Simulation summary

[PBEsol] ScAu2In [Fm-3m]: bulk modulus = 121 GPa
[r2SCAN] rock-salt cadmium selenide: volume = 23 Å³/atom; vs measured: CdSe (P63mc): volume 28.05 Å³/atom (diffraction)
[HSE06+D3(BJ)] chalcopyrite zinc tin antimonide: calculated band gap = 0.6 eV; vs measured: band gap 0.4 eV
[PBE] Nb2VN3 [P-6m2, hexagonal], on the lattice of TaNb2N3 (remark: doubtful): density of states within about 0.2 eV of the Fermi level = 0.134 states/eV per atom
[PBE] B19 IrW, +0.75% biaxial strain in the (001) plane: volume = 15 Å³/atom; vs measured: unstrained IrW (Pmma): volume 14.78 Å³/atom (diffraction)
[vdW-DF] antifluorite Li2Te [Fm-3m], +1.2% uniaxial strain along [111]: hole mass (harmonic mean over directions) = 0.537 m_e, energy relative to the unstrained cell = 0.777 meV/atom, uniaxial stress, positive in tension = 0.527 GPa
[PBEsol] cadmium metaarsenate [P-31m, trigonal]: calculated band gap = 2.1 eV
[AM05] Mo2Ta [P-3m1, trigonal]: density of states within about 0.2 eV of the Fermi level = 0.500 states/eV per atom, mean Fermi velocity = 7.371 10⁵ m/s, Drude plasma energy (mean over directions) = 7.681 eV, Drude plasma energy (in the basal plane) = 7.551 eV, Drude plasma energy (along c) = 7.935 eV, resistivity times mean free path, ρλ (mean over directions) = 7.439 10⁻¹⁶ Ω m²
[LDA] wurtzite ZnTe [P63mc], at 4.5 GPa: hole mass (harmonic mean over directions) = 0.248 m_e; vs measured: ZnTe (F-43m) at ambient pressure: hole mass 0.65 m_e (298 K)
[GW (G₀W₀@PBE)] zinc-blende beryllium telluride, at 1 GPa: calculated band gap = 2.8 eV; vs measured: BeTe (zinc blende, F-43m) at ambient pressure: band gap 2.8 eV (300 K, indirect, optical reflection)
[PET-OMAD-S (machine-learned potential)] AuCu3-type In3Sc: volume = 22 Å³/atom; vs measured: volume 22.18 Å³/atom (diffraction)
[PBEsol] Al2GaAsN4 [I-42m, tetragonal]: density of states within about 0.2 eV of the Fermi level = 0.122 states/eV per atom
[PBEsol+SOC] YPd2Si2 [I4/mmm]: formation energy = -1.0 eV/atom
[PET-OMAD-S (machine-learned potential)] sphalerite (zinc sulphide), -1.6% uniaxial strain along [111]: energy relative to the unstrained cell = 1.796 meV/atom, uniaxial stress, positive in tension = -1.869 GPa
[PBEsol] SrZn2Ge2 [I4/mmm]: lowest optical phonon at the zone centre (negative if imaginary) = -48.11 cm⁻¹
[PET-MAD-S 1.6 (machine-learned potential)] Al2AgTi [P4/mmm, tetragonal]: elastic constant C44 = 59.12 GPa, Poisson's ratio (Hill average) = 0.301, longitudinal speed of sound in a polycrystal = 5.172 km/s, transverse speed of sound in a polycrystal = 2.758 km/s, elastic Debye temperature = 362.9 K
[PBEsol] cristobalite-type BAsO4 [I-4], at 5 GPa: volume = 11 Å³/atom; vs measured: BAsO4 (I-4) at ambient pressure: volume 11.26 Å³/atom (diffraction)
[PBEsol] calcite CaCO3 [R-3c], at 5 GPa: lowest optical phonon at the zone centre (negative if imaginary) = 57.90 cm⁻¹
[PBEsol] O3-NaRhO2 [R-3m], +2% biaxial strain in the (0001) plane: elastic constant C33 = 148.4 GPa, elastic constant C44 = 54.08 GPa, energy relative to the unstrained cell = 7.865 meV/atom, mean in-plane stress, positive in tension = 5.998 GPa, Poisson's ratio (Hill average) = 0.247, longitudinal speed of sound in a polycrystal = 5.938 km/s
[revPBE+D3(BJ)] AlBaSiH [P3m1, trigonal], -2.4% uniaxial strain along [0001]: energy relative to the unstrained cell = 2.136 meV/atom, uniaxial stress, positive in tension = -1.343 GPa
[PBE+SOC] NiAs-type palladium monotelluride, -2.4% uniaxial strain along [0001]: density of states within about 0.2 eV of the Fermi level = 0.507 states/eV per atom, mean Fermi velocity = 5.646 10⁵ m/s
[PBEsol] TiPbSe3 [P4mm, tetragonal]: volume = 26 Å³/atom
[PBEsol] GaBP2 [P3m1, trigonal], +3% biaxial strain in the (0001) plane: bulk modulus = 91 GPa
[r2SCAN] lead(II) sulfide [P42/mmc, tetragonal]: density = 6.115 g/cm³, mean distance to the nearest neighbour = 2.832 Å, lattice constant a = 4.052 Å, lattice constant c = 7.915 Å, mean distance from the Pb site to its 4 nearest neighbours = 2.832 Å; vs measured: PbS (cubic, Fm-3m): density 7.6 g/cm³ (298 K)